Computed values

Ti6Al2N (No. 225) by DFT (r2SCAN) → volume 15.1 Å³/atom
Mg4PdAg2 (No. 166) by TASK → density of states within about 0.2 eV of the Fermi level 0.330 states/eV per atom
Na3TaSeS3 (No. 8) by SevenNet-0 (machine-learned potential) → shear modulus (Hill average) 3.37 GPa, Young's modulus (Hill average) 9.60 GPa, highest zone-centre vibration of the computed cell 431.2 cm⁻¹, energy of mixing from Na3TaS4 and Na3TaSe4 in the I-42m structure -3.680 meV/atom, Poisson's ratio (Hill average) 0.423, longitudinal speed of sound in a polycrystal 2.921 km/s
Na3TeF (No. 221), +2.4% axial strain in the [111] direction by DFT (r2SCAN) → lattice constant a 4.690 Å, density 3.471 g/cm³, mean distance to the nearest neighbour 2.533 Å, shortest distance from F to its first shell of neighbours 2.345 Å, longest distance from F to its first shell of neighbours 2.345 Å, mean transverse strain -0.485 %; vs experimental value: unstrained Na3TeF (Pm-3m): a = 4.703 Å (powder, X-ray diffraction)